DFT results

Calculations on CdCoCl4 in C2/m (+2.4% biaxial strain in (100), no Poisson relaxation) with rev-vdW-DF2 yield a magnetization M of 0.5 Bohr magnetons per atom. With GGA-PBE, we obtain for TaW3Mo3 in Cm a formation enthalpy of -0.1 eV per atom. With GGA-PBEsol, we obtain for NaLaHf2O6 in I-42m (uniaxially strained by -1% along [001]) a directionally averaged hole effective mass (harmonic mean) of 1.148 m_e, a ΔE vs. the undeformed cell of 1.437 meV per atom and a uniaxial stress (+ tensile, − compressive) of -3.392 GPa. Experimentally, unstrained Ca2NiWO6 (P21/c) has an ordered moment of 1.94 μB (for Ni, 10 K, neutron powder diffraction). Calculations on Ca2NiWO6 in I4/m (lattice fixed to that of Sr2NiWO6) with r²SCAN yield a highest spin magnetic moment among all atomic sites of 1.692 Bohr magnetons. Calculations on SiGeO4 in P21212 with SevenNet-0 (machine-learned potential) yield a formation enthalpy of -2.1 eV per atom. With PBE+D3(BJ), we obtain for LiOH in P4/nmm (+2% biaxial strain in the (001) plane) a calculated E_g of 4.3 eV. With GGA-PBEsol, we obtain for defect chalcopyrite HgGa2Se4 (uniaxially strained by -0.75% along [001]) a directionally averaged hole effective mass (harmonic mean) of 0.210 m_e, a ΔE vs. the undeformed cell of 0.145 meV per atom and a uniaxial stress (+ tensile, − compressive) of -0.223 GPa. Calculations on TiMo in Pmm2 with r²SCAN yield an electronic density of states near the Fermi level (within about 0.2 eV) of 1.037 states/eV per atom.